Simulation summary

At the WC level, the (001) surface of MoSi2-type Hf2Cu (space group I4/mmm) (5.6 Å film) (remark: doubtful: it includes the strain energy of another functional's geometry) shows an E_surf of 2.62 J m⁻².
According to PBE+D3(BJ), the (110) surface plane of MgO (film thickness 16.4 Å) (remark: doubtful: it includes the strain energy of another functional's geometry) has an E_surf of 2.85 J m⁻². As measured, MgO (Fm-3m) has a surface energy of 1.2 J/m² (experimental).
According to rVV10, WMo3Se2Te6 (space group P3m1) has a lattice parameter a of 3.535 Å and a c-axis lattice parameter of 27.95 Å.
At the r2SCAN+D3(BJ) level, W3MoSe6Te2 (space group Pm) shows an average volume per atom of 21.9 A^3/atom.
According to r2SCAN+D3(BJ), GdGaO3 (space group C2/m) has a largest on-site spin moment of 6.852 μ_B.
According to LDA, the (11-20) surface of Li4SSe (space group R-3m) (8.3 Å film) (remark: doubtful: it includes the strain energy of another functional's geometry) has an E_surf of 0.56 J m⁻².
According to LDA, a (010)-oriented slab of Ta2O5 (thickness ~13 Å, Se replacing the outermost O atoms) has a work function φ of 4.63 eV.
According to r2SCAN, a neutral vacant lithium site (site 2 of 2) in Na3Li3CdBr8 (space group C2/m) (supercell size: 30 atoms) has a net spin magnetisation per cell of 0.986 μ_B and a largest on-site spin moment of 0.092 μ_B.
According to LDA, the (11-20) surface plane of ordered Mg0.5Cd0.5S (space group P3m1) (film thickness 8.2 Å) (remark: doubtful: it includes the strain energy of another functional's geometry) has an E_surf of 0.58 J m⁻².
According to PBEsol, the (001) surface plane of CuAuSn (space group I4/mmm) (film thickness 19.4 Å) has a work function φ of 4.54 eV.
According to r2SCAN+rVV10, TlPbI3 (space group Cmcm) has a calculated Eg (direct) of 2.487 eV. As measured, it has a band gap of 2.25 eV (single crystal).
According to PBEsol, a substitutional boron impurity at the carbon site (site 1 of 2) in Pb4C3Ge (space group P-4m2) (B doping level: 16.7%) (remark: doubtful: the average over energy may be far from the value at the Fermi level itself, and can even change the other way) has a near-Fermi-level density of states (DOS, window half-width ≈ 0.4 eV) of 0.170 states/eV per atom.
At the SevenNet-0 (machine-learned potential) level, the (100) surface plane of ZrGa3 (space group I4/mmm) (film thickness 7.7 Å) shows an E_surf of 1.19 J m⁻².
At the PBE level, the (100) surface of Y2Sc3N5 (space group C2/m) (9.5 Å film) shows a work function φ of 3.03 eV.
At the PBEsol level, a neutral vacant silicon site in ordered Sn0.5Si0.5O2 (space group Cmmm) (+0.8% biaxial strain in the (001) plane ({001} in the parent tetragonal cell), 24-atom supercell) shows an avg. 1NN radial relaxation around the defect (+ outward, − inward) of 0.213 Å and a displacement d_max of the most displaced host atom of 0.364 Å.
According to PBE, a substitutional boron impurity at the silicon site in SiC (space group I-4m2) (doped with 3.7% boron and biaxially strained by +1% in the (001) plane) has a lattice parameter a of 3.133 Å, a c-axis lattice parameter of 4.320 Å, a mean dopant-site bond length (CN = 4) of 1.778 Å and a ΔV/V (per-atom volumes) of -0.836 %.
At the PBE level, the (100) surface plane of BaLi2GeS4 (space group I-42m) (film thickness 6.7 Å) shows an E_surf of 0.38 J m⁻².
According to PBEsol, Mg substituting for Ti in TiNbB2 (space group Amm2) (1 in 7) (remark: doubtful: it relaxed to a cell whose proportions differ from the given one's by over 8%) has a near-Fermi-level density of states (DOS, window half-width ≈ 0.4 eV) of 0.404 states/eV per atom.
According to PBEsol, a neutral Mo vacancy in PtMoO4 (space group Cmmm) (24-atom cell) has a near-Fermi-level density of states (DOS, window half-width ≈ 0.4 eV) of 0.436 states/eV per atom.
At the LDA level, a substitutional cadmium impurity at the indium site in ordered In0.5Al1.5O3 (space group R3) (substituted fraction x = 1/4) (remark: doubtful: it includes the strain energy of another functional's geometry) shows a substitutional energy of 3.04 eV.
According to PBE, the (11-20) surface plane of LiScTe2 (space group R3m) (film thickness 6.9 Å) has a calculated VBM–CBM gap of 1.08 eV.
At the PBE level, the (11-20) surface plane of RuIr (space group P-6m2) (film thickness 9.6 Å) shows a mean distance to the closest neighbouring atom of 2.610 Å, a z_max − z_min of the slab's atomic positions of 7.953 Å and a closest atom–atom distance of 2.584 Å.
According to PBEsol, SrCaPbTiO6 (space group I-4) has an energy relative to the composition-weighted average of Sr2PbTiO6 and Ca2PbTiO6 in their I4/m forms of -0.695 meV per atom.
At the r2SCAN level, the (010) surface plane of InAl2AsSb2 (space group Cm) (film thickness 8.7 Å) shows an ionization potential (IP) of 5.12 eV.